First-principles data

| formula | symmetry | system | functional | remark | result | experimental value |
|---|---|---|---|---|---|---|
| Sn2CGe | Pmn21 | (100) surface, 7.8 Å film | r²SCAN | - | γ$_{surf}$ 0.92 J/m² | - |
| Co | - | (001)-oriented slab, about 14 Å thick | r²SCAN | - | workfunction 4.41 eV | - |
| Ag3 P1 S4 | Pmn2$_{1}$ | (100) surface, 15.1 Å film | PBE0@PBE | - | calculated band gap 3.46 eV | bulk Ag3 P1 S4 (Pmn21): optical gap 2.43 eV (at room temperature, by diffuse reflectance) |
| IrPd | P4/mmm | (110) surface, 5.8 Å film | GGA-PBE | - | DOS near E$_{F}$ (about ±0.2 eV) 1.702 states/eV per atom | - |
| pyrochlore La2Ti2O7 | Fd-3m | - | HSE | - | calculated band gap 4.45 eV | La2Ti2O7 (P21): optical gap 4.0 eV |
| Ba1 O6 Ru1 Sr1 Zr1 | Pmmm | - | MACE-MPA-0 (machine-learned potential) | - | K$_{0}$ 158 GPa | - |
| Ag3 Se2 Tl1 | C2/m | - | GGA-PBE | - | electron band mass 0.22 m0 | - |
| hcp Ru | P63/mmc | (0001) surface, 4.3 Å film | WC | doubtful: it includes the strain energy of another functional's geometry | γ$_{surf}$ 2.88 J/m² | - |
| Al2 Mg1 N2 | R$\bar{3}$m | (11$\bar{2}$0) surface, 9.1 Å film | HSE | - | calculated minimum direct band gap 1.724 eV | - |
| Al1 La2 O6 Sc1 | R$\bar{3}$ | substitutional Zn on the Al site, 1 in 4 | GGA-PBEsol | - | length of lattice vector a 5.583 Å; unit-cell parameter c 13.40 Å; mean dopant–neighbour distance over the 6 closest atoms 2.014 Å; lattice volume change on a per-atom basis 1.278 % | - |
| C1 Mo1 N2 Nb2 | P$\bar{6}$m2 | (11$\bar{2}$0) surface, 5.9 Å film | MACE-MPA-0 (machine-learned potential) | - | γ$_{surf}$ 2.12 J/m² | - |
| Al6AsP5 | Cm | - | GGA-PBEsol | - | volume per atom 20.9 Å^3/atom | - |